When LiC2HO2 (P-1) is measured, the volume is 9.79 Å³/atom (120 K, diffraction). According to r2SCAN, LiC2HO2 (P-1) has a volume of 9.7 Å³/atom. According to PBEsol+D3(BJ), Hg2SnGeP4 (I-4) has a volume of 22.9 Å³/atom. According to PET-OMat-S (machine-learned potential), Mn2SiMoC4 (P3m1) has a volume of 11.1 Å³/atom. At the PET-OMat-S+D3(BJ) (machine-learned potential) level, ordered In₁.₅Al₀.₅S₃ (Cm) (pressure: 4 GPa) (remark: doubtful) shows a volume of 20.4 Å³/atom.